Calculated properties

PtAgAu₂ in Cm, No. 8
functional: r²SCAN
principal EFG component Vzz at the Ag site: -3.09 ×10²¹ V/m²
EFG asymmetry parameter η at the Ag site: 0.98

CH₂CoO₃ in R-3, No. 148
functional: r2SCAN+U+rVV10
H–O nearest-neighbor distance: 0.97 angstrom
H–C nearest-neighbor distance: 1.10 angstrom
C–O nearest-neighbor distance: 1.25 angstrom
Co–O nearest-neighbor distance: 2.03 angstrom

MnScCl6 in C2
functional: r2SCAN+U+rVV10
Mn 3d orbital occupancy per atom: 5.1
occupied Mn 3d band center relative to the valence band maximum: -3.98 eV
Sc 3d orbital occupancy per atom: 1.5
Cl 3p orbital occupancy per atom: 5.4
occupied Cl 3p band center relative to the valence band maximum: -2.37 eV

CaYRu₄ in F-43m, No. 216
functional: r²SCAN
L* value: 88
redness (a*): -2
b*: 5
CIELAB chroma: 5

Sc5O in C2/c
functional: r²SCAN
DOS at the Fermi level: 0.85 per eV per atom

C18H22Cl4N6O4Pt in P-1
functional: r2SCAN+rVV10
Bader volume averaged over Pt sites: 13.8 Å³
Bader volume averaged over C sites: 9.4 Å³
Bader volume averaged over O sites: 16.0 Å³
Bader volume averaged over N sites: 11.5 Å³
Bader volume averaged over H sites: 5.7 Å³
Bader volume averaged over Cl sites: 30.7 Å³

Mg₂As₂O₇·2H₂O in P2₁/c, No. 14
functional: r²SCAN
elastic modulus c11: 162 GPa
elastic modulus c12: 31.3 GPa
elastic modulus c13: 37.2 GPa
elastic modulus c22: 87.3 GPa
elastic modulus c23: 30.4 GPa
elastic modulus c33: 116 GPa

RhPt in Pmmn, No. 59
functional: r²SCAN
real permittivity ε′ at 633 nm: -32
imaginary part of the dielectric function at 633 nm: 27

Sr₃UN₄ in P2/c, No. 13
functional: r2SCAN shifted to the HSE06 gap
static refractive index n(0): 2.46
clamped-ion dielectric permittivity ε(∞): 6.06
refractive index at 589 nm: 2.64
birefringence Δn at long wavelengths: 0.124
birefringence (λ = 589 nm): 0.146
direct optical absorption onset E_onset at 1 μm⁻¹: 2.77 eV

niobium oxydibromide in C2, No. 5
functional: r2SCAN+rVV10
hole density-of-states effective mass: 14 m0
effective density of states in the valence band at 300 K: 1.4e+21 per cm³
valence-band separation Ev1 − Ev2: 1.16 eV

CaAu₂SiTe₄ in I222, No. 23
functional: HSE
calculated direct gap Eg^dir: 1.04 eV
calculated energy gap including spin-orbit interaction: 1.01 eV
calculated direct gap Eg,dir with spin-orbit coupling included: 1.02 eV

RbSrDyCl₆ in P-31c, No. 163
functional: r2SCAN+rVV10
electron DOS effective mass: 7.8 m0
electron effective density of states (Nc) at 300 K: 5.5e+20 per cm³
energy difference between the first and second conduction bands: 0.00 eV
effective mass of holes: 8.7 m0
hole density-of-states effective mass: 16 m0
effective density of states in the valence band at 300 K: 1.6e+21 per cm³

TlAgZrF₆ in P312, No. 149
functional: r²SCAN
principal EFG component Vzz at the Tl site: 1.21 ×10²¹ V/m²
EFG asymmetry parameter η at the Tl site: 0.02
principal EFG component Vzz at the Ag site: 3.60 ×10²¹ V/m²
EFG asymmetry parameter η at the Ag site: 0.01
principal EFG component Vzz at the Zr site: 2.53 ×10²¹ V/m²
EFG asymmetry parameter η at the Zr site: 0.00

Au₂Al in Pnma, No. 62
functional: r²SCAN
L* value: 89
redness (a*): -1
b*: 0.00
CIELAB chroma: 1

NaTlGa₂Cl₈ in R-3, No. 148
functional: HSE
calculated direct gap Eg^dir: 6.26 eV
calculated energy gap including spin-orbit interaction: 5.92 eV
calculated direct gap Eg,dir with spin-orbit coupling included: 5.98 eV

kotoite-type cadmium orthoborate
functional: r²SCAN
G: 41.9 GPa
modulus of elasticity: 113 GPa
Poisson ratio (ν): 0.35
density: 5.83 g/cm3
inverse volume compressibility: 127 GPa
universal anisotropy index A^U: 0.46

KLi₂ScI₆ in R3, No. 146
functional: r2SCAN+rVV10
average volume per atom: 35.2 Å^3/atom

KCrGeS3 in P21/m
functional: r2SCAN shifted to the HSE06 gap
RI at 589 nm (19° from the c axis): 2.57
refractive index at 589 nm in a direction 41° from the a axis: 3.18
nb(589 nm): 3.38

PaI₄Cl in I4/m, No. 87
functional: r2SCAN+rVV10
Bader volume averaged over Pa sites: 20.2 Å³
Bader volume averaged over I sites: 50.1 Å³
Bader volume averaged over Cl sites: 32.1 Å³

GaVMo3S8 in R3m
functional: HSE
calculated direct gap Eg^dir: 0.67 eV

CsZn2AsH2 in Cmcm
functional: r²SCAN
average volume per atom: 22.5 Å^3/atom

Ta3CrAl2C2 in P3m1
functional: r²SCAN
Cr-site μ_spin magnitude (incl. SOC): 2.01 μB
net spin magnetic moment including spin–orbit interaction: 2.26 μB per formula unit

TaMo₃Se₂S₆ in Pmm2, No. 25
functional: r2SCAN+rVV10
ρλ along the worst axis: 172 ×10⁻¹⁶ Ω m²

(NH₄)₄P₂O₇ in C2/c, No. 15
functional: r2SCAN+rVV10
average volume per atom: 8.6 Å^3/atom
measured: volume = 8.68 Å³/atom (diffraction)